Computed values

| compound | symmetry | system | measured | functional | remark | highest zone-center phonon frequency [cm-1] |
|---|---|---|---|---|---|---|
| Se | P3121 | -0.75% biaxial strain in the (0001) plane | unstrained Se (trigonal, P3121): highest zone-centre phonon = 237 cm⁻¹ (A1 mode, Raman scattering) | PBE+D3(BJ) | without LO-TO splitting | 201 |
| Ba2SnTiO6 | P4/mmm | - | - | rigid-ion Morse (force field) | without LO-TO splitting | 717 |
| HfSiC2 | P63mc | - | - | SevenNet-l3i5 (machine-learned potential) | without LO-TO splitting | 782 |
| rhombohedral BaTiO3 | - | -0.8% biaxial strain in the (10-10) plane | unstrained BaTiO3 (R3m): highest zone-centre phonon = 522 cm⁻¹ (single crystal, Raman scattering) | PBE | without LO-TO splitting | 536 |
| PtCoGeSi | P21/m | - | - | PET-OMat-S (machine-learned potential) | without LO-TO splitting | 360 |
| CrNbSe2O10 | P4 | - | - | CHGNet 0.3.0 (machine-learned potential) | without LO-TO splitting | 755 |
| ordered As0.5P1.5Ga0.5Al0.5 | P3m1 | - | - | GFN1-xTB (tight binding) | without LO-TO splitting | 407 |
| B2 TiRu | Pm-3m | +2.4% biaxial strain in the (111) plane | - | MACE-MPA-0 (machine-learned potential) | without LO-TO splitting | 215 |
| ScNbSe4 | P-6m2 | - | - | PBE+D3(BJ) | without LO-TO splitting | 280 |
| Hg3Se2Te | P3m1 | - | - | PET-MAD-S 1.6 (machine-learned potential) | without LO-TO splitting | 172 |
| Pb2GaVO6 | P4/mmm | - | - | PET-OMat-S (machine-learned potential) | without LO-TO splitting | 646 |
| LaOBiSe2 | P4/nmm | - | - | PBE+D3(BJ) | without LO-TO splitting | 452 |